First-principles data

- tetragonal Al2GaN3 (P4/nmm), at p = 5 GPa: PET-OMAD-S (machine-learned potential) volume 9 Å^3/atom
- TlOCl (Pmmn): rVV10 volume 22 Å^3/atom
- 211 MAX phase vanadium aluminum carbide, -2% uniaxial strain parallel to [11-20]: HSE volume 11 Å^3/atom
- Ti6Ga2N (I4/mmm): HSE volume 15 Å^3/atom
- monoclinic ordered SrMgSi0.25Ge0.75 (Pm): DFT-LDA volume 24 Å^3/atom
- tetragonal ordered In0.2Al0.8Sb (I-4m2), -1.6% isotropic strain within the (001) plane: r²SCAN volume 30 Å^3/atom
- tetragonal RhMo (P4/mmm): GGA-PBEsol volume 14 Å^3/atom
- tetragonal SiS2 (I-42d): GGA-PBEsol volume 22 Å^3/atom; vs experiment: volume 21.34 Å³/atom (diffraction)
- trigonal Sn2Pt2Rh (P-3m1): r²SCAN volume 19 Å^3/atom
- hexagonal SnAu2Ba2As (P-6m2): GGA-PBEsol volume 29 Å^3/atom
- Pt4Cu (I4/m): r²SCAN volume 15 Å^3/atom
- cubic calcium telluride (F-43m): AFQMC volume 44 Å^3/atom; vs experiment: CaTe (Fm-3m): volume 31.93 Å³/atom (diffraction)
- Al3As2Sb (P3m1): MS2 volume 25 Å^3/atom
- trigonal TlCdKCl6 (P312): GGA-PBEsol volume 30 Å^3/atom
- cubic ordered Cd0.75Zn0.25S (P-43m), at p = 3 GPa: GGA-PBEsol volume 22 Å^3/atom
- monoclinic ordered CuGaTe1.5S0.5 (C2): GGA-PBEsol volume 24 Å^3/atom